DFT results

| Compound | Space group | System | experimental value | Theory | Remark | Result |
|---|---|---|---|---|---|---|
| Ti₄PtZn | No. 65 | - | - | hybrid DFT (HSE06) | - | calculated band gap 0.00 eV |
| Sc₃Zn₂Ga | No. 164 | - | - | DFT (r2SCAN) | - | volume 18.5 Å³ per atom |
| Ti3Zn2Si | P4/mmm | - | - | DFT (r2SCAN) | - | density 5.643 g/cm³; mean distance to the nearest neighbour 2.704 Å; lattice constant a 2.741 Å; lattice constant c 11.85 Å; mean distance from the Si site to its 12 nearest neighbours 2.691 Å |
| W₂Ti₂GeSi₇ | No. 99 | - | - | SOGGA11 | - | density of states within about 0.4 eV of the Fermi level 0.381 states/eV per atom |
| ZnGeS₃ | No. 148 | - | - | DFT (LDA) | doubtful: it relaxed to a cell whose proportions differ from the given one's by over 8% | formation energy -0.50 eV per atom |
| Ag₂Ga₂STe₃ | No. 5 | - | - | DFT (r2SCAN) | - | lowest optical phonon at the zone centre (negative if imaginary) 27.46 cm⁻¹ |
| SrIrO₆I | No. 149 | - | - | hybrid DFT (HSE06) | - | formation energy -1.13 eV per atom |
| AlNbO₄ | No. 13 | -1% biaxial strain parallel to (100) | - | DFT (PBEsol) | without LO-TO splitting | highest zone-center phonon frequency 831 cm⁻¹ |
| BaCoF₆ | No. 166 | - | - | DFT (r2SCAN) | without LO-TO splitting | highest zone-center phonon frequency 569 cm⁻¹ |
| LiScPtSn | No. 216 | - | - | vdW-DF | - | hole mass (harmonic mean over directions) 0.349 m_e |
| La₃ZnIn₂ | No. 123 | - | - | DFT (PBEsol) | without LO-TO splitting | highest zone-center phonon frequency 119 cm⁻¹ |
| B20 RuSi | - | under uniaxial strain of +1.5% in the [001] direction | - | rVV10 | without LO-TO splitting | highest zone-center phonon frequency 425 cm⁻¹ |
| MgO | P42/mnm | - | MgO (Fm-3m): band gap = 7.8 eV | DD-r²SCANH | - | calculated band gap 7.00 eV |
| Zn₇Se₂Te₅ | No. 12 | - | - | DFT (PBEsol) | - | volume 23.6 Å³ per atom |
| SrMn₂As₂ | No. 164 | at the lattice parameters of SrMn₂P₂ | - | MS0 | doubtful: the cells may be in different spin or electronic states, so their differences needn't come from the stated change | density of states within about 0.2 eV of the Fermi level 0.566 states/eV per atom; spin polarisation near the Fermi level -5.84 % |
| ZrMo₃C₄ | No. 139 | - | - | DFT (PBEsol) | - | formation energy -0.17 eV per atom |